Computed values

Task: estimate the DFT-r2SCAN result for CaSnMoO6 [P312].
Answer: atomic volume 13.3 A^3/atom

Q: What does EAM (force field) give for ZrTiCu2 [P4mm] (+1% (001) biaxial strain)?
A: The atomic volume is 15.4 A^3/atom.

Q: What does SCAN give for WC-type NbN (+1.5% (0001) biaxial strain)?
A: The atomic volume is 11.0 A^3/atom.
In experiments on unstrained NbN (P-6m2), the volume is 10.44 Å³/atom (diffraction).

Q: What does DFT-PBE give for TaNbAsP [Imm2]?
A: The atomic volume is 16.8 A^3/atom.

Q: What does DFT-PBEsol give for Ga2O3 [P-4m2]?
A: The atomic volume is 11.3 A^3/atom.
As measured, Ga2O3 (C2/m) has a volume of 10.44 Å³/atom (273 K, diffraction).

Task: estimate the r2SCAN+D3(BJ) result for PI3 [R-3] (-1.5% uniaxial deformation along [1-100]).
Answer: atomic volume 39.3 A^3/atom

Q: What does r2SCAN+D3(BJ) give for orthorhombic AgF2?
A: The atomic volume is 13.6 A^3/atom.
When it is measured, the volume is 13.59 Å³/atom (diffraction).

Task: estimate the PET-OMat-S (machine-learned potential) result for MgZn3O4 [Pmm2] (-1% (001) biaxial strain).
Answer: atomic volume 12.3 A^3/atom

Task: estimate the EAM (force field) result for TaAu7 [Im-3m].
Answer: atomic volume 17.6 A^3/atom

Q: What does DFT (LDA) give for MoSSe [P63mc] (+0.8% uniaxial deformation along [1-100])?
A: The atomic volume is 18.1 A^3/atom.

Q: What does PBE+D3(BJ) give for Lu2Bi2AsCl [P3m1] (at 2 gigapascals)?
A: The atomic volume is 26.2 A^3/atom.

Task: estimate the DFT (LDA) result for PtSTe [P3m1].
Answer: atomic volume 19.7 A^3/atom